DFT results

| Crystal | Space group | System | Functional | Result | observed |
|---|---|---|---|---|---|
| HfZr2(11-21) surface | P-6m2 | - | DFT-r2SCAN | γ_surf 1.94 J m⁻² | - |
| alpha-lithium hexahydroaluminate | - | - | DFT-r2SCAN | E_f -0.34 eV atom⁻¹ | formation enthalpy -311 kJ/mol (most negative of the experimental literature values in a review) |
| CsGe3Pt | I4mm | - | r²SCAN+rVV10 | net magnetic moment μ 0.00 μB per atom | - |
| −1.5%-strained GaSb with one Cd atom knocked off its site | - | - | DFT-PBEsol | Frenkel defect energy 2.45 eV | - |
| CuPN2 | I-42d | - | r²SCAN+rVV10 | E_f -0.33 eV atom⁻¹ | - |
| Nb2Si3Y3 | P63/mcm | - | DFT-r2SCAN | calculated density 5.47 g/cc; formation energy ΔEcp relative to the most competing phases 115 meV atom⁻¹; cohesive energy 5.56 eV atom⁻¹; electronic density of states at the Fermi level N(EF) 0.49 per eV per atom | - |
| HfSnO4 | Pmn21 | gap: HSE06 | the Bethe-Salpeter equation (on r²SCAN's bands) | BSE-calculated electron–hole binding energy of the lowest-lying spin-singlet exciton 0.312 eV | - |
| B2CPt2Sm | I4mm | - | DFT-r2SCAN | mean atomic volume 13.3 A^3/atom | - |
| CsLaRu4P4 | P4/mmm | - | DFT-PBE | E_f -0.86 eV atom⁻¹ | - |
| Ge2IrLa2 | Cmcm | - | r²SCAN+rVV10 | E_f -0.88 eV atom⁻¹ | - |
| SnSe grown in a hydrogen ambient (10^−2.5 bar, 400 °C, anion share 1) with Li at a doping level of 10^20.1 cm⁻³ and given a post-growth anneal at 275 °C | - | - | VASP (PBEsol with hybrid band edges) | log10 of the p-type carrier density in 1/cm³ 20.07; log10 of the compensating charge density in cm⁻³ 18.16; decimal logarithm of the solubility in atoms per cubic centimetre 19.45; chemical potential excess over saturation 0.201 eV | - |
| (001) surface of silicon after addition of 1 N and 3 O (geometry 389457) | - | - | DFT-r2SCAN | total energy change from the initial state -5.21 eV | - |